Calculated properties

[non-SCC DFTB (tight binding)] monoclinic SiO2 (space group Cc), -1.5% uniaxial strain along [100]: volume = 14 Å³/atom; vs expt.: unstrained SiO2 (Cc): volume 14.65 Å³/atom (diffraction)
[DFT (PBEsol)] cubic SmScIr4 (space group F-43m): volume = 17 Å³/atom
[Stillinger-Weber (force field)] tetragonal Cd2SSe (space group P-4m2): volume = 26 Å³/atom
[PET-MAD-S 1.6 (machine-learned potential)] monoclinic Cd2HgZn2S5 (space group Cm): volume = 23 Å³/atom
[revTPSS] TaNbAl6 (space group P4/mmm): volume = 16 Å³/atom
[SCAN] rutile (TiO2): volume = 10 Å³/atom; vs expt.: volume 10.40 Å³/atom (diffraction)
[SevenNet-l3i5 (machine-learned potential)] In2CTe (space group R3m): volume = 25 Å³/atom
[vdW-DF-C09] orthorhombic LiY2Zn8In (space group Pmmm): volume = 17 Å³/atom
[DFT (PBEsol)] matlockite (PbFCl) (space group P4/nmm), at 6 GPa: volume = 18 Å³/atom; vs expt.: PbFCl (P4/nmm) at ambient pressure: volume 20.32 Å³/atom (diffraction)
[DFT (PBEsol)] CdZnO2 (space group P3m1), -0.5% biaxial strain in the (0001) plane: volume = 14 Å³/atom
[DFT (PBEsol)] orthorhombic Fe3CoB4 (space group Imm2): volume = 8 Å³/atom
[DFT (PBEsol)] tetragonal Ba3Sc2O5F2 (space group I4/mmm): volume = 16 Å³/atom
[PET-OMAD-S (machine-learned potential)] tetragonal Zr2Ga3Al3 (space group I-4m2), +0.8% biaxial strain in the (001) plane: volume = 17 Å³/atom
[DFT (PBEsol)] rhombohedral CoRu (space group R-3m) (remark: not the ground state): volume = 12 Å³/atom
[DFT (PBE)] orthorhombic Ta2Mo3Co3 (space group Amm2), at 10 GPa: volume = 14 Å³/atom
[DFT (r2SCAN)] cubic Ni2AgSn (space group Fm-3m): volume = 14 Å³/atom
[DFT (r2SCAN)] trigonal Hf2TiO6 (space group P-3m1): volume = 10 Å³/atom
[PET-OMat-S (machine-learned potential)] orthorhombic Ni4HfZrSi4 (space group Cmmm), +1% uniaxial strain along [010]: volume = 14 Å³/atom
[PET-OMat-S (machine-learned potential)] orthorhombic NiAs (space group Cmc2_1) (remark: doubtful): volume = 14 Å³/atom; vs expt.: volume 14.27 Å³/atom (diffraction)
[DFT (PBEsol)] monoclinic ScGa2In3N6 (space group Cm): volume = 14 Å³/atom
[DFT (LDA)] wurtzite MgTe (space group P6_3mc), +0.8% biaxial strain in the (11-20) plane: volume = 33 Å³/atom; vs expt.: unstrained MgTe (P63mc): volume 33.00 Å³/atom (diffraction)
[PET-OMat-S (machine-learned potential)] rhombohedral Ga4Al3As7 (space group R3m): volume = 24 Å³/atom
[DFT (PBEsol)] cubic SrPt2 (space group Fd-3m): volume = 19 Å³/atom
[DFT (PBE)] Nd2Mn6Fe6P7 (space group P-6): volume = 13 Å³/atom